When SrAs3 (C2/m, no. 12) is calculated with r²SCAN, the formation energy is -0.73 eV per atom. We ran rev-vdW-DF2 on La2GeI2 (P-3m1) and found that its volume is 37.3 Å³ per atom. Experiment gives it a volume of 37.29 Å³/atom (diffraction).